γ2-Mn5Al8 (R3m): theory against experiment

Lattice constant c
- experiment: 7.933 Å (powder diffraction)
- calculated, r²SCAN: 7.845 Å

Formation energy
- experiment: -40.8 kcal/mol, or -0.136 eV/atom (formation enthalpy, 298 K)
- calculated, r²SCAN: -0.18 eV/atom
- calculated, MACE-MPA-0 (machine-learned potential): -0.236 eV/atom
- calculated, SevenNet-0 (machine-learned potential): -0.225 eV/atom
- calculated, SevenNet-l3i5 (machine-learned potential): -0.243 eV/atom
- calculated, r2SCAN+rVV10: -0.184 eV/atom
- calculated, GGA-PBEsol: -0.21 eV/atom

Lattice constant a
- experiment: 12.63 Å (powder diffraction)
- calculated, r²SCAN: 12.82 Å